{"compound": "ZB gallium arsenide", "method": "HSE06", "calculated least direct gap [eV]": 1.34, "calculated band gap with spin-orbit coupling [eV]": 1.22, "measured": "band gap 1.43 eV (bulk), band gap 1.42 eV (300 K, bulk)"}
{"compound": "Ag2CdSnSeS3", "space_group": "#8", "method": "HSE06", "calculated least direct gap [eV]": 1.13}
{"compound": "In(SeO3)(OH)", "space_group": "#2", "method": "HSE06", "calculated least direct gap [eV]": 5.13, "calculated band gap with spin-orbit coupling [eV]": 5.12, "density [g/cm³]": 4.63, "energy above competing phases [meV/atom]": -1}
{"compound": "BaCa5O6", "space_group": "C2/m", "method": "HSE06", "calculated least direct gap [eV]": 4.84}
{"compound": "CdSb2S4", "space_group": "#12", "method": "HSE06", "calculated least direct gap [eV]": 2.27, "density [g/cm³]": 4.29, "energy above competing phases [meV/atom]": 19}
{"compound": "chalcopyrite cadmium germanium phosphide", "method": "HSEsol", "calculated least direct gap [eV]": 1.77, "calculated band gap with spin-orbit coupling [eV]": 1.76, "density [g/cm³]": 4.69, "energy above competing phases [meV/atom]": -16, "measured": "band gap 1.8 eV (chalcopyrite, 298 K), band gap 1.8 eV (0 K), density 4.48 g/cm³ (chalcopyrite)"}
{"compound": "InAsTe3", "space_group": "#14", "method": "HSE06", "calculated least direct gap [eV]": 1.08}
{"compound": "RbPrO2", "space_group": "#166", "method": "HSE06", "remark": "4f levels left out", "calculated least direct gap [eV]": 4.82, "calculated band gap with spin-orbit coupling [eV]": 4.73}
{"compound": "Ca2Al2Se5", "space_group": "#164", "method": "HSE06", "calculated least direct gap [eV]": 1.69}
{"compound": "inverse trirutile Mn2TeO6", "space_group": "#136", "method": "HSE06", "calculated least direct gap [eV]": 2.36}
{"compound": "MgP2O6", "space_group": "C2/c", "method": "HSE06", "calculated least direct gap [eV]": 7.89}
{"compound": "sodium orthosilicate", "space_group": "#2", "method": "HSE06", "calculated least direct gap [eV]": 5.13}
{"compound": "K3LiIrO4", "space_group": "C2/c", "method": "HSE06", "calculated least direct gap [eV]": 2.57}
{"compound": "ordered Mg0.2Zn0.8Te", "space_group": "#82", "method": "HSE06", "calculated least direct gap [eV]": 2.36, "calculated band gap with spin-orbit coupling [eV]": 2.06, "density [g/cm³]": 5.13, "energy above competing phases [meV/atom]": 8}
{"compound": "LiMgVO4", "space_group": "#63", "method": "HSE06", "calculated least direct gap [eV]": 5.20, "measured": "band gap 3.43 eV (powder, UV-Vis diffuse reflectance)"}
{"compound": "lanthanum beryllate", "space_group": "#15", "method": "HSE06", "calculated least direct gap [eV]": 5.77, "calculated band gap with spin-orbit coupling [eV]": 5.75, "density [g/cm³]": 6.11, "energy above competing phases [meV/atom]": 27, "measured": "density 6.061 g/cm³ (monoclinic, single crystal, X-ray density, X-ray diffraction)"}